Calculated properties

Calculations on Pd2Ni5 (space group C2/m) with MEAM (force field) yield a mean atomic volume of 12.2 Å³ per atom. With PET-OMat-S (machine-learned potential), we obtain for Al3Cu (space group C2/m, no. 12) a mean atomic volume of 15.0 Å³ per atom. Calculations on CdZn2Te2Se (space group P3m1) with Stillinger-Weber (force field) yield a mean atomic volume of 28.0 Å³ per atom. With DFT (r2SCAN), we obtain for Ni2Pt2GeSi3 (space group Pm) a mean atomic volume of 13.9 Å³ per atom. Calculations on ordered Cd0.5Zn0.5S0.5Se0.5 (space group R3m, no. 160) with DFT (r2SCAN) yield a mean atomic volume of 24.0 Å³ per atom. Measurements on CNb (Fm-3m) find a volume of 11.16 Å³/atom (diffraction). Calculations on CNb (space group Immm, no. 71) with SevenNet-0 (machine-learned potential) yield a mean atomic volume of 11.4 Å³ per atom. With SevenNet-0 (machine-learned potential), we obtain for Hf2KLaO6 (space group I-42m, no. 121) a mean atomic volume of 13.8 Å³ per atom. Calculations on CoFe2Ni (space group P4/mmm, no. 123) with DFT (PBE) yield a mean atomic volume of 11.6 Å³ per atom.